First-principles data

[PBE] LaFeO2S (P4/mmm): mass per unit volume = 5.932 g/cm^3, average nearest-neighbor distance = 2.223 Å, unit-cell edge length a = 4.019 Å, c lattice constant = 4.484 Å, mean Fe-site bond distance (CN = 4) = 2.010 Å
[PBEsol] monoclinic AlBNSb (Cm): mean density of states in a window of roughly ±0.2 eV centred on EF = 0.280 states/eV per atom
[PBE] orthorhombic TiNb (Pmmn) (remark: doubtful): mean magnitude of the group velocity on the Fermi surface = 3.196 10⁵ m/s
[MACE-MPA-0 (machine-learned potential)] L12 TiPt3 (Pm-3m): lowest Γ-point phonon frequency excluding acoustic modes (imaginary reported as negative) = 117.7 cm⁻¹
[r²SCAN+rVV10] orthorhombic Sc4GaN5 (Immm): reciprocal of the direction-averaged inverse hole effective mass = 0.424 m_e
[PBE] tetragonal GaBi (gallium bismide) (P4/mmm), on the lattice of GaSb: average nearest-neighbor distance = 3.256 Å, mean Bi-site bond distance (CN = 12) = 3.259 Å
[PBEsol] tetragonal PbBe2Ge2 (P4/nmm), +4.5% uniaxial strain along [100] (remark: doubtful: the k-mesh, or the interpolation on it, may be too coarse): mean density of states in a window of roughly ±0.2 eV centred on EF = 0.253 states/eV per atom
[revTPSS] cubic YAu2Tl (Fm-3m), at 1.5 GPa: mean density of states in a window of roughly ±0.2 eV centred on EF = 0.422 states/eV per atom, mean magnitude of the group velocity on the Fermi surface = 8.722 10⁵ m/s
[PBE] monoclinic W2TeO9 (Cm): E_form = -1.67 eV per atom
[PBE] monoclinic Bi3SbSeTe5 (Cm): cell volume per atom = 35.3 Å3/atom
[PBEsol] TiNb3Al2C2 (P3m1), +1.2% biaxial strain in the (0001) plane: mean density of states in a window of roughly ±0.2 eV centred on EF = 0.408 states/eV per atom, mean in-plane stress (negative in compression) = 3.849 GPa
[MACE-MPA-0 (machine-learned potential)] GaSb2 (Pa-3) (remark: without LO-TO splitting): highest optical phonon frequency at Γ = 149 cm⁻¹
[PET-OMat-S (machine-learned potential)] spinel cadmium thiochromite (Fd-3m), +1% biaxial strain in the (001) plane: lowest Γ-point phonon frequency excluding acoustic modes (imaginary reported as negative) = 85.58 cm⁻¹
[PBEsol] fluorite-type cobalt disilicide (Fm-3m): cell volume per atom = 12.6 Å3/atom; vs measured: volume = 12.87 Å³/atom (diffraction)
[LDA] tetragonal Pb2TiSnO6 (P4mm), -3.6% uniaxial strain along [001]: unit-cell edge length a = 5.628 Å, c lattice constant = 3.963 Å, mass per unit volume = 8.954 g/cm^3, average nearest-neighbor distance = 2.036 Å, shortest Ti nearest-neighbour distance = 1.780 Å, longest Ti bond length in the first coordination shell = 1.954 Å
[GFN1-xTB (tight binding)] monoclinic InGaAl2P4 (Pm), +1.5% uniaxial strain along [010], other dimensions held: strain energy per atom = 1.868 meV/atom, uniaxial stress (+ tensile, − compressive) = 1.727 GPa
[PBEsol] tetragonal Hf2Zr3O10 (I4/mmm), +2% biaxial strain in the (001) plane, other dimensions held: electron band mass = 0.83 m_e
[PBE] cubic NbC (niobium(IV) carbide) (Fm-3m), on the lattice of HfC (remark: without LO-TO splitting): highest optical phonon frequency at Γ = 408 cm⁻¹; vs measured: unstrained NbC (Fm-3m): zone-centre TO phonon = 17 THz (zone-centre optical mode, TO and LO not distinguished)
[LDA] alpha-platinic oxide (P-3m1): cell volume per atom = 10.7 Å3/atom
[r2SCAN] rhombohedral HfSiC2 (R3m) (remark: doubtful): electron band mass = 0.63 m_e
[LDA] tetragonal LaPd2As2 (I4/mmm), -1% biaxial strain in the (001) plane: unit-cell edge length a = 4.204 Å, c lattice constant = 10.42 Å, mass per unit volume = 9.049 g/cm^3, average nearest-neighbor distance = 2.645 Å, shortest La nearest-neighbour distance = 3.224 Å, longest La bond length in the first coordination shell = 3.347 Å
[PET-MAD-S 1.6 (machine-learned potential)] rhombohedral LiNbS3 (R3c), -1.5% biaxial strain in the (0001) plane: cell volume per atom = 19.0 Å3/atom
[PBE] WMo2Si6 (C222), +1.5% biaxial strain in the (010) plane: cell volume per atom = 13.9 Å3/atom
[PBEsol] rhombohedral AgLiSb2F12 (R-3m), at 5 GPa: unit-cell edge length a = 5.393 Å, c lattice constant = 29.50 Å, mass per unit volume = 3.931 g/cm^3, average nearest-neighbor distance = 1.918 Å
[PET-OMat-S (machine-learned potential)] monoclinic Tl2BiSbTe4 (C2/m), -0.75% uniaxial strain along [100]: cell volume per atom = 35.8 Å3/atom
[MACE-MPA-0 (machine-learned potential)] Pd5CdAs (P4/mmm): cell volume per atom = 16.6 Å3/atom
[SevenNet-l3i5 (machine-learned potential)] Mg4TiSiO8 (P3m1) (remark: without LO-TO splitting): highest optical phonon frequency at Γ = 888 cm⁻¹
[PET-MAD-S 1.6 (machine-learned potential)] YGa2N3 (P-3m1): Hill shear modulus = 94.94 GPa, Hill-averaged Young's modulus = 247.5 GPa, elastic constant C11 = 380.1 GPa, elastic constant C12 = 156.8 GPa, elastic constant C13 = 95.22 GPa, elastic constant C33 = 433.2 GPa
[optB86b-vdW] WMo3Te8 (P-6m2), -3% uniaxial strain along [11-20]: cell volume per atom = 24.9 Å3/atom
[HSE06@PBE] orthorhombic Si2GeO6 (C222), +2.4% biaxial strain in the (100) plane: calculated direct gap Eg,dir = 6.110 eV
[PBEsol] zinc-blende CuCl (F-43m) (remark: doubtful): Hill shear modulus = 10.31 GPa, Hill-averaged Young's modulus = 29.43 GPa, elastic constant C11 = 75.34 GPa, elastic constant C12 = 63.44 GPa, elastic constant C44 = 14.89 GPa, ν_VRH = 0.427; vs measured: shear modulus = 8.9 GPa, Young's modulus = 24.8 GPa, C11 = 47 GPa (sphalerite, 300 K), C12 = 36.3 GPa (sphalerite), C44 = 13.6 GPa (cubic, single crystal, 298 K), Poisson's ratio = 0.396 (zincblende, Hill average from single-crystal stiffnesses, ultrasonic pulse)
[HSE06@PBE] monoclinic NaTlSb2Se4 (C2/m), +1% uniaxial strain along [001]: calculated energy gap = 0.50 eV